Calculations on Eu$_3$InO$_6$ in No. 36 with r2SCAN yield an average volume per atom of 14.6 Å^3/atom. With r2SCAN+rVV10, we obtain for Tl4La3YS8 in R-3m an average volume per atom of 28.1 Å^3/atom. Calculations on Ga4Mn2Y in I4/mmm, No. 139 with r2SCAN yield an average volume per atom of 16.6 Å^3/atom. With r2SCAN+rVV10, we obtain for K$_2$Ag$_2$GeBr$_6$ in No. 12 an average volume per atom of 31.1 Å^3/atom. With r2SCAN, we obtain for Y$_2$PdCu$_3$ in No. 69 an average volume per atom of 18.7 Å^3/atom. With r2SCAN, we obtain for PdPtAg2 in P63/mmc an average volume per atom of 16.0 Å^3/atom. With r2SCAN+rVV10, we obtain for C$_{28}$H$_{22}$N$_4$ in No. 2 an average volume per atom of 8.9 Å^3/atom. With r2SCAN+U, we obtain for CuMoO$_4$ (copper molybdate) in No. 2 an average volume per atom of 12.0 Å^3/atom. In experiments on it, the volume is 11.13 Å³/atom (diffraction). With r2SCAN+rVV10, we obtain for PtTeSe in P21/m an average volume per atom of 23.0 Å^3/atom. Calculations on ZrSnSe$_3$ in No. 12 with r2SCAN+rVV10 yield an average volume per atom of 29.0 Å^3/atom. With r2SCAN, we obtain for La3Pt4P4 in Immm an average volume per atom of 19.7 Å^3/atom. Calculations on NaPtAtO$_6$ in No. 149 with r2SCAN yield an average volume per atom of 13.8 Å^3/atom.